Simulation summary

* rubidium calcium trifluoride (RbCaF3) in P4/mbm, #127: HSE06 theoretical lowest direct bandgap 8.716 eV [experiment: RbCaF3 (Pm-3m): band gap = 10.9 eV]